Calculated properties

monoclinic SbBO$_{3}$ (No. 7) / r2SCAN+D4 / formation energy per atom -1.95 eV per atom
trigonal NaWAsO$_{6}$ (No. 149) / r²SCAN / formation energy per atom -1.86 eV per atom
orthorhombic β-lithium aluminate / HSE / formation energy per atom -2.84 eV per atom; vs experiment: LiAlO2 (P41212): formation enthalpy -1190 kJ/mol (298 K, Kubaschewski's thermochemical tables)
monoclinic KMgGeSe$_{3}$ (No. 8) / GGA-PBE / formation energy per atom -0.90 eV per atom
triclinic CsAlTi$_{2}$O$_{6}$ (cesium aluminum titanium oxide) (No. 2) / r2SCAN+rVV10 / formation energy per atom -3.20 eV per atom
Nb3RuOs2Ge3 (Ima2) / r²SCAN / formation energy per atom -0.37 eV per atom
monoclinic TlMoF$_{4}$ (thallium molybdenum fluoride) (No. 5) / r²SCAN / formation energy per atom -2.36 eV per atom
Fe$_{2}$NiGa inverse Heusler alloy / GGA-PBE / formation energy per atom -0.17 eV per atom
orthorhombic Ta$_{2}$O$_{4}$IBr (No. 38) / r2SCAN+rVV10 / formation energy per atom -2.45 eV per atom
tetragonal LiTlS$_{2}$ (lithium thallium sulfide) (No. 122) / r2SCANh / formation energy per atom -0.78 eV per atom
trigonal YZnAsTe (No. 156) / r2SCAN+rVV10 / formation energy per atom -1.08 eV per atom
tetragonal CrRh intermetallic (No. 123) / GGA-PBE / formation energy per atom -0.08 eV per atom
rhombohedral Mn$_{3}$PdO$_{8}$ (manganese palladium oxide) (No. 166) / r2SCAN+U+rVV10 / formation energy per atom -1.44 eV per atom
orthorhombic Ca$_{2}$YCuS$_{4}$ (calcium yttrium copper sulfide) (No. 38) / r²SCAN / formation energy per atom -2.02 eV per atom
hexagonal BaAuPb intermetallic (No. 194) / r²SCAN / formation energy per atom -0.69 eV per atom
monoclinic Sr$_{2}$Pm$_{4}$H$_{2}$O$_{7}$ (No. 12) / r²SCAN / formation energy per atom -2.92 eV per atom
TlCaI3 (R3c) / GGA-PBE / formation energy per atom -1.23 eV per atom
monoclinic K$_{2}$O (potassium oxide) (No. 14) / r²SCAN / formation energy per atom -1.13 eV per atom; vs experiment: K2O (cubic, Fm-3m): formation enthalpy -363 kJ/mol
KH3C2O6 (R-3) / r2SCAN+rVV10 / formation energy per atom -1.43 eV per atom
Al2BiAsO6 (R3, No. 146) / r2SCAN+rVV10 / formation energy per atom -2.34 eV per atom
Dion–Jacobson layered perovskite CsLaNb$_{2}$O$_{7}$ / r²SCAN / formation energy per atom -3.11 eV per atom
trigonal (CNCl)(CCl$_{4}$) (No. 156) / r2SCAN+D4 / formation energy per atom -0.03 eV per atom
tetragonal CsAlS$_{2}$ (cesium aluminum sulfide) (No. 122) / GGA-PBE / formation energy per atom -1.25 eV per atom
W9P (Pmm2) / GGA-PBE / formation energy per atom -0.05 eV per atom